Simulation summary

Calculations on beta-dimolybdenum nitride with vdW-DF-cx yield an elastic constant C33 of 417 GPa, an elastic constant C44 of 57.3 GPa and an elastic constant C66 of 156 GPa.
Calculations on CsCl-type caesium iodide (on the r2SCAN+rVV10 structure) with QSGW with the vertex yield a calculated electronic band gap of 6.3 eV. In the lab, it shows a band gap of 6.2 eV.
Calculations on chalcopyrite AGS (I-42d) with revPBE (remark: of the electrons alone, at long wavelengths) yield an index of refraction of 2.65 and a birefringence Δn of 0.0366. As measured, it has a refractive index of 2.4 (chalcopyrite, mid-infrared) and a size of the birefringence of 0.054 (ne < no).
With PET-MAD (a learned potential that was trained on r2SCAN), at its own relaxed structure and not DFT's, we obtain for fcc yttrium(II) hydride an atomic volume of 12 Å^3/atom. When it is measured, the volume is 12.02 Å³/atom (diffraction).
Calculations on IrSi3 (P63mc) with vdW-DF2 yield an atomic volume of 18 Å^3/atom. In experiments on it, the volume is 13.57 Å³/atom (diffraction).
With DFT-HSE06, we obtain for KPb2Cl5 (P21/c) (remark: it relaxed far from the starting structure) an isotropic shear modulus of 10.1 GPa, a polycrystalline Young's modulus E of 25.3 GPa, an isotropic Poisson's ratio of 0.255, an elastic constant C11 of 36.1 GPa, an elastic constant C12 of 10.4 GPa and an elastic constant C13 of 15.4 GPa. When it is measured, the shear modulus is 11 GPa (G44, approximate) and the Young's modulus is 24.9 GPa (single crystal, E2, along axis 2, approximate).
With optB88-vdW, we obtain for cubic SrTiO3 (Pm-3m) an elastic constant C33 of 333 GPa, an elastic constant C44 of 114 GPa and an elastic constant C66 of 114 GPa. Experiment gives SrTiO3 (Pm-3m) a C44 of 122 GPa (cubic perovskite, single crystal, 300 K, resonant ultrasound spectroscopy).
Calculations on LiCaAlF6 (lithium calcium hexafluoroaluminate) (P-31c) with DFT-HSE06 yield a lattice constant a of 5.018 angstrom and a lattice parameter c of 9.689 angstrom. As measured, LiCaAlF6 (P-31c) has a = 5.007, c = 9.642 Å (diffraction).